Computed values

When Sr2ZrTiO6 (space group Amm2, no. 38) is calculated with MACE-MPA-0 (machine-learned potential), the formation energy is -3.3 eV per atom.
When a two-dimensional (2D) nanosheet of NiO (lattice fixed to that of CuO) is calculated with GGA-PBE, the net magnetic moment is 0.6 μB per atom.
When HfZrTa3NbC6 (space group Cm) (+0.75% uniaxial strain along [001]) is calculated with optB88-vdW, the density of states within about 0.4 eV of the Fermi level is 0.303 states/eV per atom.
We ran GGA-PBE on Zr2TiSnTe8 (space group P2/m, no. 10) and found that its formation energy is -0.6 eV per atom.
We ran AM05 on MnBi (space group P6_3/mmc, no. 194) (-0.75% (11-20) biaxial strain) and found that its net magnetic moment is 1.7 μB per atom. In experiments on MnBi (P63/mmc), the net moment is 2.05 μB/atom (at 5 K, by magnetometry, on a single crystal).
When HfCl3 (space group P6_3/mcm, no. 193) (at p = 1 GPa) is calculated with r²SCAN+D3(BJ), the change in volume is -5.231 %.
When NaHZr2O5 (space group Cm, no. 8) is calculated with PBE+D3(BJ), the formation energy is -2.7 eV per atom.
We ran r2SCAN meta-GGA on a two-dimensional (2D) nanosheet of In2Ga2SSe3 (biaxial in-plane strain ε = +2.4%) and found that its energy relative to the unstrained cell is 9.413 meV/atom and its mean in-plane stress, positive in tension is 1.925 N/m.
We ran PET-OMat-S (machine-learned potential) on Mg3Zn5O8 (space group P3m1, no. 156) and found that its volume is 12 Å³ per atom.
When SrPbTi2O6 (space group Pmm2, no. 25) is calculated with r2SCAN meta-GGA (remark: doubtful), the hole mass (harmonic mean over directions) is 0.979 m_e.
When Al2CS (space group R3m, no. 160) (-2.4% (0001) biaxial strain) is calculated with GGA-PBE, the static dielectric constant is 11.
When C49 TiSi2 (space group Cmcm, no. 63) is calculated with GGA-PBE, the density of states within about 0.2 eV of the Fermi level is 0.272 states/eV per atom.
When rutile-type VF2 is calculated with PBE+U, the largest spin moment on one atom is 2.550 μB.
We ran PBE0@PBE on willemite-II Si3N4 ((111) in-plane biaxial strain of +2.4%, no out-of-plane cell relaxation) and found that its theoretical band gap is 5.9 eV. When unstrained Si3N4 (amorphous) is measured, the band gap is 5.0 eV (stoichiometric).
When alpha′-Ag3In (space group Pm-3m) (+0.8% biaxial strain in the (111) plane) is calculated with WC, the mean Fermi velocity is 11.71 10⁵ m/s.
When a two-dimensional (2D) nanosheet of HfTiSSe3 is calculated with r2SCAN meta-GGA, the electron affinity is 5.4 eV.